CFeY₂Zn (P4/mmm) (+3.6% [110] uniaxial strain) was studied in DFT-PBEsol, where its calculated band gap equals 0.00 eV.
Within PET-MAD-S 1.6 (machine-learned potential), Rh₂TaZn (P4/mmm) (remark: without LO-TO splitting) is found to have a top optical phonon of 208 cm⁻¹.
Within PET-OMat-S (machine-learned potential), TaAgAl (Imma) is found to have a lowest optical phonon at the zone centre (negative if imaginary) of 34.95 cm⁻¹.
Within rigid-ion Morse (force field), rock salt OSr ((110) in-plane biaxial strain of +1.2%) is found to have an energy relative to the unstrained cell of 2.077 meV/atom and a mean in-plane stress, positive in tension of 1.603 GPa.
Within DFT-HSE06, Ca₂N₃Sb (C2/c) is found to have an energy of formation of -0.49 eV per atom.
ordered Hg₀.₂₅Zn₀.₇₅Se (P-43m) was studied in DFT-r2SCAN, where its volume equals 24.3 Å³ per atom.
Within PET-OMat-S (machine-learned potential), Al₂LuSi₂ (P-3m1) (ε_biax = +1.6% in the (0001) plane, all other strains zero) (remark: without LO-TO splitting) is found to have a top optical phonon of 348 cm⁻¹.
RbKPdBr2Cl2 (P2/m) was studied in AM05, where its volume equals 33.4 Å³ per atom.
CdHg₂S₃TeZn (Amm2) (under +4.5% shear between [010] and [001]) was studied in DFT-r2SCAN (remark: without LO-TO splitting), where its top optical phonon equals 288 cm⁻¹.
HP-Bi2O3 (P31c) was studied in DFT-PBEsol, where its volume equals 15.4 Å³ per atom. In experiments on Bi2O3 (P-421c), the volume is 16.88 Å³/atom (diffraction).
Within EAM (force field), L10 FeNi (+1.5% [100] uniaxial strain) (remark: without LO-TO splitting) is found to have a top optical phonon of 518 cm⁻¹.
Within DFT-PBEsol, PdPt₃ (Pm-3m) (remark: without LO-TO splitting) is found to have a top optical phonon of 211 cm⁻¹.
Within r²SCAN+SOC, Cl₅Fr₂NbSe (I4mm) (-1.5% [001] uniaxial strain) is found to have a volume of 33.3 Å³ per atom.
InBiS4 (P2/c) was studied in HISS, where its calculated smallest direct gap equals 0.912 eV and its hole mass (harmonic mean over directions) equals 0.241 m_e.
Within r²SCAN+D3(BJ)-ATM, Cl₄Cs₂F₂Se (I4/mmm) is found to have a calculated band gap of 2.72 eV.
Within MACE-MPA-0 (machine-learned potential), CuNiCo4 (F-43m) is found to have a longitudinal speed of sound in a polycrystal of 5.960 km/s, a transverse speed of sound in a polycrystal of 2.963 km/s and an elastic Debye temperature of 435.3 K.
Within DFT-r2SCAN, Ti₃Zn (I4/mmm) is found to have a resistivity at 300 K of 56.5 μΩ cm.
Within WC, B2 MnNi (Pm-3m) (+3% [111] uniaxial strain) is found to have a net moment of 2.19 μB per atom.
HfTiCu (I4mm) (-1.5% uniaxial strain along [100]) was studied in DFT-r2SCAN, where its lowest optical phonon at the zone centre (negative if imaginary) equals 138.9 cm⁻¹.
Within DFT-r2SCAN, BiLiSr (P6₃/mmc) is found to have a volume of 29.6 Å³ per atom.
SrHg2Mg2 (I4/mmm) was studied in DFT-r2SCAN, where its energy of formation equals -0.40 eV per atom.
Within PET-OMAD-S+D3(BJ) (machine-learned potential), Al₃InN₆Sc₂ (P-3m1) is found to have an energy of formation of -1.40 eV per atom.
Within MACE-MPA-0 (machine-learned potential), Lu₂MgO₆Si (R-3) is found to have a volume of 10.5 Å³ per atom.
Within DFT-PBEsol, Mg₆S₈Sn (Fm-3m) is found to have a lowest optical phonon at the zone centre (negative if imaginary) of 102.9 cm⁻¹, a mean electronic relative permittivity of 5.822, a long-wavelength refractive index (mean over directions) of 2.413 and a birefringence (extraordinary less ordinary index) of 0.000.
Within DFT-HSE06, Ni₄O₈SiSn (F-43m) (P = 8 GPa) is found to have a net moment of 0.57 μB per atom.
Within WC, AgAuSc (I4mm) (-2% [110] uniaxial strain) is found to have a calculated band gap of 0.00 eV.
rock salt BrNa was studied in PET-OMat-S+D3(BJ) (machine-learned potential), where its volume equals 25.6 Å³ per atom. In the lab, it shows a volume of 26.65 Å³/atom (305 K, diffraction).
M'-O₄TaY (P2/c) ((100) in-plane biaxial strain of -2%) was studied in DFT-PBEsol, where its volume equals 11.8 Å³ per atom. In experiments on unstrained O4TaY (P2/c), the volume is 12.21 Å³/atom (diffraction).
Within DFT-r2SCAN, BaPdSb₂ (Cmcm) (remark: without LO-TO splitting) is found to have a top optical phonon of 160 cm⁻¹.
Within DFT-PBEsol, Os₂Si₂Y (I4/mmm) is found to have a density of 10.64 g/cm³, a mean distance to the nearest neighbour of 2.535 Å, a lattice constant a of 4.119 Å, a lattice constant c of 9.666 Å and a mean distance from the Y site to its 16 nearest neighbours of 3.167 Å. In the lab, Os2Si2Y (I4/mmm) shows a = 4.135 Å (diffraction).
RuTa₂Ti₂ (I4/mmm) (using the Ti₂Mo₂Ru cell parameters) was studied in DFT-r2SCAN, where its mean distance to the nearest neighbour equals 2.673 Å and its mean distance from the Ta site to its 14 nearest neighbours equals 2.913 Å.
Within PET-OMAD-S (machine-learned potential), ordered SnS₀.₂₅Te₀.₇₅ (R-3m) is found to have a shear modulus (Hill average) of 23.00 GPa, a Young's modulus (Hill average) of 59.38 GPa, an elastic constant C11 of 76.69 GPa, an elastic constant C12 of 25.07 GPa, an elastic constant C13 of 40.05 GPa and an elastic constant C33 of 61.61 GPa.